DFT results

Au3Cr [Pm-3m, No. 221] / SevenNet-0 (machine-learned potential) / GH 3.81 GPa / VRH Young's modulus 11.30 GPa / stiffness matrix element C11 141.1 GPa / stiffness matrix element C12 109.9 GPa / stiffness matrix element C44 0.62 GPa / Poisson's ratio νH in the Hill approximation 0.484
Mg3O8Si2Zn [P-3m1, No. 164] / PBEsol / GH 52.97 GPa / VRH Young's modulus 139.7 GPa / stiffness matrix element C11 171.1 GPa / stiffness matrix element C12 106.7 GPa / stiffness matrix element C13 69.98 GPa / stiffness matrix element C33 347.6 GPa
B6CoMo6Ni [C2/m, No. 12] / MACE-MPA-0 (machine-learned potential) / GH 176.6 GPa / VRH Young's modulus 455.7 GPa / maximum zone-centre phonon frequency ω_max of the modelled cell 629.4 1/cm / excess enthalpy over a mechanical mixture of Cmcm Mo3CoB3 and Cmcm Mo3NiB3 -1.136 meV atom⁻¹ / Poisson's ratio νH in the Hill approximation 0.290 / vL (polycrystal) 8.267 km s⁻¹
PtCo2NiAl4 [P4/mmm] / SevenNet-l3i5 (machine-learned potential) / GH 50.44 GPa / VRH Young's modulus 138.4 GPa / stiffness matrix element C11 219.3 GPa / stiffness matrix element C12 153.3 GPa / stiffness matrix element C13 164.7 GPa / stiffness matrix element C33 217.8 GPa
Al2AsGa3P4 [Cm, No. 8] / MACE-MPA-0 (machine-learned potential) / GH 42.58 GPa / VRH Young's modulus 109.5 GPa / Poisson's ratio νH in the Hill approximation 0.286 / empirical Vickers hardness estimate 6.429 GPa / vL (polycrystal) 6.289 km s⁻¹ / vt (polycrystal) 3.442 km s⁻¹
La4Hf3O12 [R-3] / MACE-MPA-0 (machine-learned potential) / GH 72.62 GPa / VRH Young's modulus 186.9 GPa / stiffness matrix element C11 289.9 GPa / stiffness matrix element C12 133.3 GPa / stiffness matrix element C13 92.24 GPa / stiffness matrix element C33 168.8 GPa
Co (cobalt) [Fm-3m, No. 225] / EAM (force field) / GH 59.92 GPa / VRH Young's modulus 161.4 GPa / stiffness matrix element C11 213.5 GPa / stiffness matrix element C12 157.4 GPa / stiffness matrix element C44 99.08 GPa / Poisson's ratio νH in the Hill approximation 0.347 [expt.: Young's modulus 199.7 GPa (β (fcc), 298 K), C11 225 GPa (298 K), C12 160 GPa (298 K), C44 92 GPa (298 K), Poisson's ratio 0.337 (β (fcc), 298 K); Co (P63/mmc): shear modulus 79 GPa]
FeGe2Ru3Zn2 [I4mm, No. 107] / PET-OMat-S (machine-learned potential) / GH 56.45 GPa / VRH Young's modulus 151.0 GPa / maximum zone-centre phonon frequency ω_max of the modelled cell 257.8 1/cm / excess enthalpy over a mechanical mixture of P4/mmm Ru2ZnGe and P4/mmm Fe2ZnGe -5.826 meV atom⁻¹
CdInNi2Zr [Cmmm, No. 65] / PET-OMat-S (machine-learned potential) / GH 33.13 GPa / VRH Young's modulus 89.87 GPa / maximum zone-centre phonon frequency ω_max of the modelled cell 239.1 1/cm
C10Si8SnTa [Pm, No. 6] / MACE-MPA-0 (machine-learned potential) / GH 106.9 GPa / VRH Young's modulus 269.8 GPa / maximum zone-centre phonon frequency ω_max of the modelled cell 819.8 1/cm / excess enthalpy over a mechanical mixture of R3m SnSi4C5 and R3m TaSi4C5 6.815 meV atom⁻¹
Sc3In2GaN6 [P2/m] / PET-MAD-S 1.6 (machine-learned potential) / GH 110.9 GPa / VRH Young's modulus 281.7 GPa / maximum zone-centre phonon frequency ω_max of the modelled cell 662.2 1/cm / excess enthalpy over a mechanical mixture of P2/m ScInN2 and P2/m ScGaN2 25.73 meV atom⁻¹ / Poisson's ratio νH in the Hill approximation 0.270 / vL (polycrystal) 7.484 km s⁻¹
Pd4Sb4SeTe3 [R3, No. 146] / PET-MAD-S 1.6 (machine-learned potential) / GH 29.33 GPa / VRH Young's modulus 77.73 GPa / maximum zone-centre phonon frequency ω_max of the modelled cell 177.1 1/cm / excess enthalpy over a mechanical mixture of P213 PdSbSe and P213 PdSbTe 8.193 meV atom⁻¹ / Poisson's ratio νH in the Hill approximation 0.325 / vL (polycrystal) 3.743 km s⁻¹